DFT results

Calculations on Ti2IrRhSb2 in #115 with GW (G₀W₀@r²SCAN) yield a calculated bandgap energy of 1.28 eV.

When FeGa (R-3m) is measured, the volume is 13.33 Å³/atom (diffraction). With PET-OMat-S (machine-learned potential), we obtain for FeGa in #63 (remark: not the ground state) an average volume per atom of 13.2 Å³ per atom.

Calculations on ordered Ba0.5Sr0.5Zn2 in #71 with PBEsol yield a θD^el of 180.3 K.

Calculations on SrCu2Ga in R-3m with PBEsol yield a 300 K lattice-scattering resistivity in the basal plane of 9.854 micro-ohm cm, a c-axis electron-phonon resistivity at 300 K of 64.10 micro-ohm cm, an electron-phonon interaction constant lambda of 0.422 and an average distance an electron travels between collisions at 300 K of 8.810 nm.

With HSE06, we obtain for CoBiS in #31 a softest optical mode frequency at q = 0 (negative if unstable) of 91.05 cm-1.

With PBEsol, we obtain for Li4NCl in #166 (biaxial ε∥ = -0.5%, (0001) plane) a calculated minimum vertical band gap of 1.955 eV.

Calculations on Au2SiSe3 in #36 with rVV10 (remark: doubtful: it relaxed to a cell whose proportions differ from the given one's by over 8%) yield an average volume per atom of 25.9 Å³ per atom.

With LDA, we obtain for Mn2CSb in #194 (in the unit cell of Nb2CSb) a net magnetization of 1.16 μB/atom.

As measured, unstrained GeO2 (P42/mnm) has a volume of 9.23 Å³/atom (diffraction). Calculations on beta-cristobalite-type GeO2 in #122 (biaxial ε∥ = +1%, (001) plane) with WC yield an average volume per atom of 16.2 Å³ per atom.

In experiments on unstrained Ga2Se2Te (I41md), the volume is 28.26 Å³/atom (diffraction). With LDA, we obtain for Ga2Se2Te in I41md (-4.5% biaxial strain in the (110) plane) an average volume per atom of 26.0 Å³ per atom.

Calculations on Ti3Ni3In2Ga in #38 with PBEsol yield a D(E) averaged from about 0.4 eV below to about 0.4 eV above EF of 0.688 states/eV per atom, a GH of 57.85 GPa, a modulus of elasticity (Hill average) of 152.9 GPa, a highest Gamma-point phonon wavenumber of the calculated cell of 280.9 cm-1, a ΔE_mix vs. P-62m TiNiGa and P-62m TiNiIn of -1.494 meV per atom and a Poisson's ratio from the Hill-averaged bulk and shear moduli of 0.321.

Calculations on CoPt2Ni2 in #107 with PBEsol yield a calculated bandgap energy of 0.00 eV.

With r²SCAN+rVV10, we obtain for MgCdZn2O4 in #25 a softest optical mode frequency at q = 0 (negative if unstable) of 71.75 cm-1.

With optB86b-vdW, we obtain for Cd2Zn in C2/m (on the lattice of Au2Zn) a D(E) averaged from about 0.2 eV below to about 0.2 eV above EF of 0.293 states/eV per atom and an average band velocity magnitude at EF of 13.44 10⁵ m/s.

Calculations on Ce2N2Se in #164 with PBEsol (remark: without LO-TO splitting) yield a highest-frequency Γ mode without LO–TO splitting of 460 cm-1.

With rev-vdW-DF2, we obtain for Y2Ag in #140 a D(E) averaged from about 0.2 eV below to about 0.2 eV above EF of 1.904 states/eV per atom.

Calculations on HgPtCl6 in #12 with MACE-MPA-0+D3(BJ) (machine-learned potential) yield a softest optical mode frequency at q = 0 (negative if unstable) of 15.41 cm-1.

In experiments on HgO (Imm2), the volume is 16.13 Å³/atom (diffraction). With PBEsol, we obtain for HgO in #59 an average volume per atom of 17.6 Å³ per atom.

Calculations on Nb2V3Al in R-3m (+2.4% biaxial strain in the (11-20) plane) with HSE06 yield a softest optical mode frequency at q = 0 (negative if unstable) of 131.5 cm-1.

Calculations on ordered Sc0.5In0.5N in #164 with r2SCAN yield a theoretical density of 6.460 g/cm3, a mean nearest-neighbour distance of 2.285 angstrom, a unit cell dimension a of 3.249 angstrom, a unit-cell parameter c of 15.84 angstrom and an average In-site bond length (6 nearest neighbors) of 2.317 angstrom.

With GW (G₀W₀@r²SCAN), we obtain for Ba2AuP in R-3m a calculated minimum vertical band gap of 1.237 eV.

Calculations on CaAu2Ge2 in I4/mmm with LDA yield a heat of formation of -0.51 eV/atom.

Calculations on SnPbS4 in #14 with PET-OMat-S (machine-learned potential) yield a θD^el of 155.7 K.

Calculations on InGeTe2 in #166 with rev-vdW-DF2 yield an average volume per atom of 29.5 Å³ per atom.

Calculations on In3AlAsSb3 in Pm with SOGGA yield an average volume per atom of 31.2 Å³ per atom.

With PBEsol, we obtain for CsLiCdO2 in P3m1 a softest optical mode frequency at q = 0 (negative if unstable) of 54.18 cm-1.

With PBEsol, we obtain for Mg2Zn2STe3 in #25 (under uniaxial strain of +3% in the [100] direction) an average volume per atom of 28.2 Å³ per atom.

Calculations on Y2ZnGa3Al4 in P-4m2 with PET-OMAD-S (machine-learned potential) yield an average volume per atom of 18.6 Å³ per atom.

Calculations on Zn3Se2Te in #44 with Stillinger-Weber (force field) yield an average volume per atom of 24.7 Å³ per atom.

With LDA, we obtain for Hg2SiGeP4 in #82 (remark: without LO-TO splitting) a highest-frequency Γ mode without LO–TO splitting of 465 cm-1.

Calculations on Al6P5As in C222 with PBEsol yield a softest optical mode frequency at q = 0 (negative if unstable) of 107.2 cm-1, a mean phonon thermal conductivity κph at a temperature of 300 K of 39.32 W m-1 K-1, an isotropic average of the lattice thermal conductivity tensor at 300 K in the absence of isotopic disorder of 39.32 W m-1 K-1, an orientationally averaged electronic relative permittivity εr,∞ of 8.516 and a polarization-averaged long-wavelength refractive index of 2.918.

Calculations on Co3PtSi8 in Pm-3m with LDA yield a D(E) averaged from about 0.4 eV below to about 0.4 eV above EF of 0.307 states/eV per atom.